Ti3Ni3PtSb4 (Cm), on the lattice of Ti3Ni3PtBi4 by PBEsol -> effective mass of electrons 0.90 m_e
A15 V₃Sb by PBEsol -> enthalpy of formation -0.28 eV/atom
Sr3Cu2Fe2O5S2 (I4/mmm), -1% biaxial strain in the (001) plane by r2SCAN -> a 3.874 Å, lattice constant c 26.73 Å, crystal density 5.346 g/cm3, avg. NN distance rNN 2.209 Å, shortest Cu nearest-neighbour distance 2.396 Å, maximum distance from Cu to its first-shell neighbors 2.396 Å
W2MoS4Te2 (Cm), +1% uniaxial strain along [010] by r2SCAN+D3(BJ) -> calculated band gap 0.87 eV
Cs2UO4 (I4/mmm), +2.25% biaxial strain in the (001) plane, other dimensions held by r2SCAN -> ε(0) 14.9
ScCu₄As₂ (P4₂/mnm) by PBEsol -> enthalpy of formation -0.38 eV/atom
Sc₃As₂Se (P3̄m1) by SCAN -> atomic volume 20.5 Å^3/atom
rocksalt InP, +2.4% uniaxial strain parallel to [110] by LDA -> atomic volume 20.4 Å^3/atom [measured: unstrained InP (F-43m): volume = 25.41 Å³/atom (diffraction)]
Co₃RuAg₆Cu₆ (Pm), uniaxial [100] strain of +1%, laterally clamped by PBEsol -> avg. NN distance rNN 2.603 Å, shortest Ag nearest-neighbour distance 2.658 Å, maximum distance from Ag to its first-shell neighbors 2.828 Å
Mn₃Pt₇ (C2/m), -2% uniaxial strain parallel to [010] by r2SCAN -> electronic DOS in a window of about ±0.2 eV centered on the Fermi energy 0.706 states/eV per atom, spin polarization around the Fermi energy 13.32 %, largest on-site spin moment 4.087 Bohr magnetons, strain energy 2.829 meV per atom, stress along the uniaxial loading direction (positive for tension) -2.784 GPa
Sr₇Bi₃O₂ (I4/mmm) by MACE-MPA-0 (machine-learned potential) -> Voigt–Reuss–Hill shear modulus 18.25 GPa, VRH-averaged elastic modulus E 46.78 GPa, C11 62.73 GPa, C12 24.40 GPa, C13 25.80 GPa, C33 47.02 GPa
wurtzite HgSe (P63mc) by PET-MAD-S 1.6 (machine-learned potential) -> relative energy E_rel (reference: P63/mmc structure) -90.70 meV per atom
TiMnO₄ (P2₁/c), +1% biaxial strain parallel to (001) by PBEsol -> largest on-site spin moment 2.274 Bohr magnetons, strain energy 2.387 meV per atom, ⟨σ∥⟩ (tension positive) 3.976 GPa
simple cubic BaBiO₃, under 2 GPa by vdW-DF2 -> electronic DOS in a window of about ±0.2 eV centered on the Fermi energy 0.182 states/eV per atom, Voigt–Reuss–Hill shear modulus 57.33 GPa, VRH-averaged elastic modulus E 145.5 GPa, C11 203.8 GPa, C12 55.46 GPa, C44 48.21 GPa
C4H12CuN2O4 (P21/c), at 1 GPa by HSE06+D3 -> largest on-site spin moment 0.691 Bohr magnetons
ZrSnS₂Se₂, ultrathin sheet, ε_biax = -1% in plane by PBEsol -> electronic DOS in a window of about ±0.2 eV centered on the Fermi energy 0.160 states/eV per atom, strain energy 2.006 meV per atom, average in-plane stress (tensile positive) -0.786 N/m